{"formula": "Y₂ScAlO₆", "sg": "C2/m", "xc": "vdW-DF2", "electron effective mass [m_0]": 0.93}
{"formula": "Y₂NiPdSi", "sg": "Imm2", "xc": "PET-OMat-S (machine-learned potential)", "mean atomic volume [Å³ per atom]": 19}
{"formula": "Sr2Zn3Al5", "sg": "P-4m2", "xc": "PBEsol+D3(BJ)", "remark": "doubtful", "near-Fermi-level density of states (DOS, window half-width ≈ 0.2 eV) [states/eV per atom]": 0.352}
{"formula": "C₂₄H₁₆", "sg": "P2₁", "case": "at 4 GPa", "xc": "TASK", "electron effective mass [m_0]": 1.92}
{"formula": "WZ GaAs", "case": "strained +3.6% in shear between [0001] and [1-100]", "xc": "TPSSh", "photon energy at which the absorption coefficient reaches 10 μm⁻¹ [eV]": 2.571, "R at 589 nm [%]": 33.08, "589 nm refractive index": 3.696, "extinction coefficient at 589 nm": 0.199, "193 nm refractive index": 1.553, "extinction coefficient at 193 nm": 2.948, "experimental value": "unstrained GaAs (F-43m): refractive index 3.42 (at 1250 nm, 298 K)"}
{"formula": "AuAgSn₄", "sg": "C2/m", "xc": "LDA", "calculated energy band gap [eV]": 0.0}
{"formula": "Ti2Pt3", "sg": "Cmcm", "xc": "r2SCAN", "E_form [eV atom⁻¹]": -1.0}
{"formula": "CaCu6Ge2", "sg": "P4/mmm", "xc": "PET-OMAD-S (machine-learned potential)", "remark": "without LO-TO splitting", "maximum zone-center phonon frequency (no LO-TO splitting) [1/cm]": 257}
{"formula": "La₂Li₃AlGa₄", "sg": "P-4m2", "xc": "PET-OMat-S (machine-learned potential)", "incompressibility [GPa]": 50}
{"formula": "CrRu₂Ir₆", "sg": "C2/m", "case": "ε_biax = +1.6% in the (001) plane", "xc": "MACE-MPA-0 (machine-learned potential)", "mean atomic volume [Å³ per atom]": 14}
{"formula": "Ta₃NbRu₃Co", "sg": "Amm2", "case": "strained +4.5% in shear between [100] and [001]", "xc": "AM05", "remark": "doubtful: the average over energy may be far from the value at the Fermi level itself, and can even change the other way", "near-Fermi-level density of states (DOS, window half-width ≈ 0.2 eV) [states/eV per atom]": 0.885}
{"formula": "Hf₄TiTa", "sg": "Amm2", "xc": "PET-OMat-S (machine-learned potential)", "mean atomic volume [Å³ per atom]": 21}
{"formula": "UNiAs₂", "sg": "P4/nmm", "xc": "r2SCAN", "remark": "not the ground state", "total magnetic moment per atom [Bohr magnetons per atom]": 0.4}
{"formula": "C8H4N2", "sg": "P21/c", "case": "at 4.5 GPa", "xc": "HSE06+D3", "cell length a [Å]": 3.521, "lattice parameter b [Å]": 6.939, "lattice parameter c [Å]": 10.82, "volumetric mass density [g/cm³]": 1.645, "average nearest-neighbour interatomic distance [Å]": 1.144, "min. H–1NN distance [Å]": 1.076, "experimental value": "C8H4N2 (P21/c): a = 3.868, b = 7.08, c = 12.127 Å (single crystal, 293 K, single-crystal diffraction, on the paper's own axes)"}
{"formula": "CoPdNi3", "sg": "Imm2", "xc": "r2SCAN", "total magnetic moment per atom [Bohr magnetons per atom]": 0.9}
{"formula": "NbAs₂", "sg": "C2/m", "case": "ε_biax = +1.2% in the (001) plane", "xc": "HSE06", "mean atomic volume [Å³ per atom]": 18, "experimental value": "unstrained NbAs2 (C2/m): volume 18.01 Å³/atom (295 K, diffraction)"}
{"formula": "Rb2SeCl6", "sg": "Fm-3m", "xc": "PET-MAD-S 1.6 (machine-learned potential)", "longitudinal wave speed cL in a polycrystal [km s⁻¹]": 2.915, "transverse sound velocity vt of the polycrystalline aggregate [km s⁻¹]": 1.653, "Debye temperature from elastic constants [K]": 179.2}
{"formula": "Bi₂CN₂O₂", "sg": "P-3m1", "xc": "LDA", "direction-averaged hole mass mh (harmonic mean) [m_0]": 0.960}
{"formula": "BaSn₂Te₃", "sg": "P-3m1", "case": "uniaxial [0001] strain of +2.4%", "xc": "HSE06", "calculated energy band gap [eV]": 1.0}
{"formula": "NaSbS₂", "sg": "C2/c", "xc": "PBEsol", "incompressibility [GPa]": 28}
{"formula": "Na2AgAuTe2", "sg": "Ama2", "xc": "HSE06", "remark": "doubtful: it includes the strain energy of another functional's geometry", "ΔE relative to the P-6m2 configuration [meV atom⁻¹]": 1.732}
{"formula": "ordered Ge₀.₂₅Sn₀.₇₅Te₀.₂₅Se₀.₇₅", "sg": "Immm", "xc": "SG4", "remark": "doubtful: it includes the strain energy of another functional's geometry", "E_form [eV atom⁻¹]": -0.3}
{"formula": "CdIn₂HfO₆", "sg": "P-6m2", "xc": "mBEEF", "R at 589 nm [%]": 11.29, "589 nm refractive index": 2.001, "extinction coefficient at 589 nm": 0.130, "193 nm refractive index": 2.024, "extinction coefficient at 193 nm": 0.704}
{"formula": "VPd₅Te", "sg": "P4/mmm", "case": "uniaxial [001] strain of +0.75%", "xc": "CHGNet 0.3.0 (machine-learned potential)", "mean atomic volume [Å³ per atom]": 17}